First-principles data

At the rVV10 level, C9F5N [No. 2] shows a m_h* (harmonic average over directions) of 6.678 m_0, a G_H of 3.53 GPa, a VRH Young's modulus of 9.55 GPa and a ν (Hill average) of 0.354.
At the PBEsol level, Mn4N3 [No. 139] shows a density of electronic states g(E) within roughly 0.2 eV on either side of the Fermi level of 0.787 states/eV per atom, a spin polarization around the Fermi energy of 9.74 % and a highest spin moment of any atom of 2.348 μB.
According to HSE06, FeZn13 [No. 12] (+2.4% biaxial strain in the (001) plane, other dimensions held) has a density of electronic states g(E) within roughly 0.4 eV on either side of the Fermi level of 0.218 states/eV per atom.
At the HSE06+D3(BJ) level, SiH3BrClF [No. 62] shows a calculated E_g^dir of 3.743 eV.
According to MS0, TaPt4S7Se3 [No. 156] has a density of electronic states g(E) within roughly 0.4 eV on either side of the Fermi level of 0.153 states/eV per atom.
According to r2SCAN+rVV10, CaScSb2 [I4/mmm] (+2.4% biaxial strain in the (001) plane) has a calculated energy gap of 0.00 eV.
According to HISS, Zr5SSe9 [No. 156] (at 1.5 GPa) has a calculated energy gap of 1.12 eV.
At the PBEsol+DMFT level, ZrFeC2 [P4/nmm] shows a calculated energy gap of 0.00 eV.
At the PBEsol level, HfTiZr2Pt2Si6 [Cm] shows a density of electronic states g(E) within roughly 0.4 eV on either side of the Fermi level of 0.528 states/eV per atom.
At the r²SCAN level, Pt2PdNi3 [No. 10] (on the lattice of Co2PdNi3) shows a total magnetic moment per atom of 0.52 Bohr magnetons per atom.
According to r²SCAN, Na2SnBrI3 [No. 107] (at 1.5 GPa) has a m_h* (harmonic average over directions) of 0.097 m_0.
At the HSE06 level, Co3Ni3Ru2 [No. 47] (remark: doubtful: it includes the strain energy of another functional's geometry) shows a formation energy from the elements of 0.02 eV/atom.
At the PBEsol+DMFT level, Fe2Co5Ni [No. 139] shows a largest persistent d-electron local moment in the paramagnet of 1.910 μB and a largest unscreened (instantaneous) d-shell local moment of 2.418 μB.
At the WC level, CaZn7O12 [No. 204] shows a density of electronic states g(E) within roughly 0.4 eV on either side of the Fermi level of 0.797 states/eV per atom.
At the r2SCAN+D3(BJ) level, hcp Ar [P63/mmc] (remark: doubtful) shows a m_h* (harmonic average over directions) of 3.019 m_0.
At the WC level, Cr2Al [No. 164] (spins 120° spiral) shows a total magnetic moment per atom of 0.00 Bohr magnetons per atom.
According to r²SCAN, La3Pt3InGaSn [No. 6] (-3% biaxial strain in the (100) plane) has a maximum first-shell bond length around indium of 3.411 Å and a strain perpendicular to the (100) plane of 3.473 %.
At the r²SCAN level, Ba2YbTaO6 [Fm-3m] shows a mean atomic volume of 14.7 Å³/atom. Measurements on it find a volume of 14.77 Å³/atom (diffraction).
At the MACE-MPA-0 (machine-learned potential) level, SnHg2STe2 [No. 12] (remark: without LO-TO splitting) shows a maximum zone-center phonon frequency (no LO-TO splitting) of 201 cm-1.
At the PBEsol level, HgSe [P3221] (remark: doubtful: two programs disagree under PBEsol) shows a m_e* of 1.15 m_0. Experiment gives HgSe (zinc blende, F-43m) an electron mass of 0.03 m_e.
At the PET-OMat-S (machine-learned potential) level, PtCo3Al4 [No. 123] shows a min. optical phonon freq. at Γ (imag. as negative) of 65.31 cm-1.
According to WC, SnHgS2 [No. 166] (at 1.5 GPa) has a density of electronic states g(E) within roughly 0.2 eV on either side of the Fermi level of 0.366 states/eV per atom and an avg. Fermi velocity v_F of 5.858 10⁵ m/s.
At the BEEF-vdW level, VSn2 [No. 181] shows a formation energy from the elements of 0.19 eV/atom.
According to SevenNet-l3i5 (machine-learned potential), vacancy-ordered double perovskite Rb2SeBr6 (-1.2% uniaxial strain along [111]) has an elastic strain energy of 0.225 meV/atom and a uniaxial stress σ (positive in tension) of -0.169 GPa.
According to PET-OMat-S (machine-learned potential), TiRuNi2Ge2 [No. 99] has a formation energy from the elements of -0.35 eV/atom.
At the HSE06 level, CdPb3SSe3 [No. 44] (Imm2 order with 50% unlike pairs) shows a calculated energy gap of 0.85 eV.
According to MACE-MPA-0 (machine-learned potential), Cu2ZnSiS2Se2 [No. 42] has a min. optical phonon freq. at Γ (imag. as negative) of 68.79 cm-1.
At the SOGGA level, K2NaUBr6 [No. 225] shows a highest spin moment of any atom of 2.882 μB.
At the LDA level, KNiO6I [No. 149] (+2.4% uniaxial strain along [0001], other dimensions held) shows an elastic strain energy of 1.264 meV/atom and a uniaxial stress σ (positive in tension) of 1.371 GPa.
According to r²SCAN, In2Ga2PSb3 [R-3m] has a mean atomic volume of 24.0 Å³/atom.
At the PBEsol level, AuCu2Al [No. 123] (on the lattice of PdCu2Al) shows an elastic constant C13 of 164.6 GPa, an elastic constant C33 of 251.8 GPa, an elastic constant C44 of 84.85 GPa and a ν (Hill average) of 0.373.
At the PBEsol+D3(BJ) level, MgCdS2 [No. 156] (+2% biaxial strain in the (10-10) plane, other dimensions held) shows a m_e* of 0.18 m_0.